alpha-Ti, pressurized to 10 GPa / SCAN / V/N 15.9 Å³ per atom [lab value: Ti (P63/mmc) at ambient pressure: volume = 17.64 Å³/atom (diffraction)]
ScAlRh2 [P4/mmm] / WC / density of states N(E) averaged over approximately EF ± 0.4 eV 0.225 states/eV per atom
Nb4Si2CN [P-3m1], in the unit cell of Nb4Al2CN / r2SCAN / density of states N(E) averaged over approximately EF ± 0.2 eV 0.538 states/eV per atom
zinc-blende BeSe, -0.75% isotropic strain within the (001) plane / GW (G₀W₀@PBE) / theoretical energy band gap 3.72 eV [lab value: unstrained BeSe (adamantine, F-43m): band gap = 4.3 eV (300 K)]
AlB2N2P [P3m1] / r2SCAN / cell length a 2.987 angstrom / c lattice constant 7.422 angstrom / mass per unit volume 3.115 g/cm3 / average nearest-neighbor distance ⟨dNN⟩ 1.654 angstrom
K2PdC2 [P-3m1], +0.5% uniaxial strain along [0001] / PBEsol / theoretical energy band gap 1.35 eV [lab value: K2PdC2 (P-3m1): optical gap = 2.55 eV (at the absorption edge's inflection point, at an unstated temperature, by diffuse reflectance, on a powder)]
zinc-blende CdTe [F-43m] / PET-OMAD-S (machine-learned potential) / GH 13.58 GPa / polycrystalline Young's modulus (Hill) 36.66 GPa / elastic modulus C11 51.54 GPa / elastic modulus C12 35.43 GPa / elastic modulus C44 19.25 GPa / νH 0.350 [lab value: shear modulus = 14.2 GPa, Young's modulus = 36.52 GPa (cubic), C11 = 53.3 GPa (single crystal, 293 K, ultrasonic), C12 = 36.9 GPa (300 K), C44 = 19.6 GPa (zincblende, 77 K), Poisson's ratio = 0.41 (zincblende)]
CaZn2As2 [P-3m1] / revPBE / theoretical energy band gap 0.58 eV
hexagonal close-packed Zn / WC (remark: doubtful) / density of states N(E) averaged over approximately EF ± 0.2 eV 0.176 states/eV per atom / mean magnitude of the group velocity on the Fermi surface 14.61 10⁵ m/s
β-SnTe / PBEsol / V/N 31.0 Å³ per atom [lab value: volume = 31.45 Å³/atom (diffraction)]
TiSiC2 [P3m1], -1% uniaxial strain along [0001] / LDA / mh* (harmonic average over directions) 0.291 m_e / E_strained − E_unstrained 0.394 meV per atom / axial stress under uniaxial loading (tensile positive) -0.995 GPa
GaAlNAs [P3m1] / MACE-MPA-0 (machine-learned potential) / enthalpy of formation -0.34 eV atom⁻¹